Computed values

* TlAsSe2 (P21/c): LAK (remark: it relaxed far from the starting structure) heat of formation -0.3 eV atom⁻¹
* neodymium tetraboride (P4/mbm, #127): r2SCAN heat of formation -0.6 eV atom⁻¹; vs experimental value: formation enthalpy -266 kJ/mol (give or take 0.016, at 298 K)
* cubic cobalt diselenide (Pa-3, #205): LDA heat of formation -0.4 eV atom⁻¹; vs experimental value: formation enthalpy -105.5 kJ/mol (298.15 K, selected mean of calorimetric and electrochemical cell values)
* uranium diboride (P6/mmm, #191): PBE+D3 spin moment of uranium 0.00 Bohr magnetons
* Cs3Cu2I5 (Pnma, #62): r²SCAN+rVV10 lattice parameter along the a axis 10.089 Å, lattice constant b 11.576 Å, c-axis lattice parameter 14.145 Å; vs experimental value: a = 10.147, b = 11.675, c = 14.386 Å (diffraction, on the paper's own axes)
* monoclinic thorium dicarbide: PBE heat of formation -0.3 eV atom⁻¹; vs experimental value: formation enthalpy -117.2 kJ/mol (monoclinic, 298 K)
* BiCu3S3 (P212121): optB86b-vdW heat of formation -0.2 eV atom⁻¹; vs experimental value: formation enthalpy -209.9 kJ/mol (powder, 298 K, EMF with solid electrolyte)
* zircon-type bismuth vanadium tetraoxide: B3LYP lattice parameter along the a axis 7.377 Å, c-axis lattice parameter 6.477 Å; vs experimental value: a = 7.3, c = 6.457 Å (powder)
* La4InSbS9 (P41212, #92): revPBE heat of formation -1.6 eV atom⁻¹
* chromium heminitride (P-31m, #162): rVV10 (remark: in its own antiferromagnetic order) magnetization M 0.0 μ_B/atom
* tetragonal SrC2 (I4/mmm): r2SCAN average volume per atom 19 A^3/atom; vs experimental value: volume 19.09 Å³/atom (diffraction)
* hexagonal close-packed elemental magnesium: B3LYP (remark: the same as without the splitting, since it has no polar mode) highest phonon frequency as q → 0 including the nonanalytic term 244 cm⁻¹
* niobium tin carbide MAX phase (P63/mmc, #194): r²SCAN+D3 effective isotropic shear modulus μ 88.0 GPa, isotropic modulus of elasticity E 227 GPa, ν (polycrystalline) 0.288, C11 272 GPa, C12 108 GPa, C13 142 GPa; vs experimental value: Young's modulus 216 GPa (211 MAX phase)
* CrB-type HfPt: SCAN heat of formation -1.4 eV atom⁻¹; vs experimental value: formation enthalpy -226 kJ/mol (experimental value quoted from Gachon et al.)
* chalcopyrite magnesium silicon diphosphide: optB88-vdW average volume per atom 21 A^3/atom; vs experimental value: volume 20.65 Å³/atom (diffraction)
* Ti3O5(OH)2 (C2/m): r2SCAN binding energy per atom relative to free atoms 5.90 eV atom⁻¹